Computed values

cubic LaAlO3 (Pm-3m) was studied in HSE06, where its computed Eg (direct) equals 5.02 eV and its computed band gap with SOC equals 4.86 eV. Experimentally, LaAlO3 (R-3c) has a band gap of 5.6 eV (single crystal, optical measurement).
tetragonal BaTe2 (I4/mcm) was studied in HSE06, where its computed Eg (direct) equals 1.95 eV, its crystal density equals 5.56 g cm⁻³ and its E_compound − E_competing phases equals -19 meV atom⁻¹.
monoclinic In2ZrSe3 (P2_1/m) was studied in HSE06, where its computed Eg (direct) equals 0.49 eV.
Within HSE06, rhombohedral In2(CN2)3 (R-3c) is found to have a computed Eg (direct) of 3.39 eV.
Within HSE06, triclinic Cd2B2O5 (P-1) is found to have a computed Eg (direct) of 4.34 eV, a crystal density of 5.10 g cm⁻³ and an E_compound − E_competing phases of -3 meV atom⁻¹.
monoclinic RbCuHfTe3 (P2_1/m) was studied in HSE06, where its computed Eg (direct) equals 0.72 eV, its computed band gap with SOC equals 0.54 eV, its crystal density equals 6.08 g cm⁻³ and its E_compound − E_competing phases equals -15 meV atom⁻¹.
Within HSE06, cubic Ga3AlP4 (P-43m) is found to have a computed Eg (direct) of 2.33 eV, a computed band gap with SOC of 2.27 eV, a crystal density of 3.66 g cm⁻³ and an E_compound − E_competing phases of 4 meV atom⁻¹.
tetragonal Be2SnSiSb4 (I-4) was studied in HSE06, where its computed Eg (direct) equals 1.04 eV.
monoclinic Gd4Al4O11 (Pm) was studied in HSE06, where its computed Eg (direct) equals 2.52 eV and its computed band gap with SOC equals 2.23 eV.
orthorhombic KAg2TaSe4 (Ama2) was studied in HSE06, where its computed Eg (direct) equals 2.44 eV.
Within r2SCAN0, orthorhombic La4Zn3O9 (Pnma) is found to have a computed Eg (direct) of 4.47 eV, a crystal density of 6.78 g cm⁻³ and an E_compound − E_competing phases of 54 meV atom⁻¹.
Within HSE06, monoclinic C2F6 (C2/m) is found to have a computed Eg (direct) of 11.46 eV.
Sr3Ge2O7 (I4/mmm) was studied in HSE06, where its computed Eg (direct) equals 3.98 eV.
Ga3AlN4 (Pmn21) was studied in HSE06, where its computed Eg (direct) equals 3.82 eV and its computed band gap with SOC equals 3.81 eV. When Al0.25Ga0.75N (alloy) is measured, the optical gap is 4.2 eV (film, nanostructure, 10 K, approximate absorption edge, waveguide layer in GaN quantum dot heterostructure, photoluminescence excitation). When Ga3AlN4 (alloy, P63mc) is measured, the band gap is 3.95 eV (film, 106 nm, 300 K, spectroscopic ellipsometry).
Within HSE06, LuAlO3 (Pnma) is found to have a computed Eg (direct) of 7.76 eV.
Aurivillius-phase BaBi2Ta2O9 (I4/mmm) was studied in HSE06, where its computed Eg (direct) equals 3.89 eV.
rhombohedral Sr6YAl(BO3)6 (R-3) was studied in HSE06, where its computed Eg (direct) equals 6.77 eV, its crystal density equals 4.23 g cm⁻³ and its E_compound − E_competing phases equals -5 meV atom⁻¹.
monoclinic TbPO4 (P2_1/c) was studied in HSE06 (remark: 4f levels left out), where its computed Eg (direct) equals 7.80 eV and its computed band gap with SOC equals 7.73 eV.
monoclinic Ba2Tm2Zn8O13 (Cm) was studied in HSE06 (remark: 4f levels left out), where its computed Eg (direct) equals 3.19 eV and its computed band gap with SOC equals 3.19 eV.
tetragonal AgIn3Sb2Te2 (P-4m2) was studied in HSEsol, where its computed Eg (direct) equals 0.45 eV, its crystal density equals 5.91 g cm⁻³ and its E_compound − E_competing phases equals 7 meV atom⁻¹.
Within HSE06+D3, rhombohedral InSe (R3m) is found to have a computed Eg (direct) of 1.13 eV, a computed band gap with SOC of 1.10 eV, a crystal density of 5.72 g cm⁻³ and an E_compound − E_competing phases of 7 meV atom⁻¹. In experiments on it, the smallest direct gap is 1.35 eV (rhombohedral), the band gap is 1.32 eV (rhombohedral, indirect) and the density is 5.59 g/cm³ (rhombohedral).
Within HSE06, tetragonal AgAlSnSe4 (I-4) is found to have a computed Eg (direct) of 2.10 eV.
Within HSE06, orthorhombic BaSrMgAs2 (Cmc2_1) is found to have a computed Eg (direct) of 1.71 eV.
rhombohedral Mg4Se3S (R3m) was studied in HSE06, where its computed Eg (direct) equals 3.63 eV, its computed band gap with SOC equals 3.49 eV, its crystal density equals 2.98 g cm⁻³ and its E_compound − E_competing phases equals 18 meV atom⁻¹.
Within HSE06, B-type Sc2O3 is found to have a computed Eg (direct) of 5.52 eV. As measured, Sc2O3 (Ia-3) has a band gap of 6.0 eV (approximate).
Within HSE06, rhombohedral Ba3Lu4O9 (R3) is found to have a computed Eg (direct) of 4.99 eV. As measured, Ba3Lu4O9 (R3) has a band gap of 5.64 eV (powder, diffuse reflectance).
Within r2SCAN+rVV10, tetragonal In2SnTe (I-42d) is found to have a computed Eg (direct) of 0.12 eV.
Within HSE06, monoclinic Ba2Zn3F10 (C2/m) is found to have a computed Eg (direct) of 7.06 eV.
trigonal GaSiS3 (P-31m) was studied in r2SCAN+rVV10, where its computed Eg (direct) equals 2.06 eV.
Cu2CdSnTe2Se2 (Fmm2) was studied in HSE06, where its computed Eg (direct) equals 0.49 eV.
Within HSE06, tetragonal CuIn4AlSe8 (P-42m) is found to have a computed Eg (direct) of 1.31 eV.
Within HSE06, orthorhombic Ga2AlN3 (Imm2) is found to have a computed Eg (direct) of 3.83 eV. Experiment gives Ga2AlN3 (alloy, P63mc) a band gap of 4.09 eV (film, photoluminescence peak).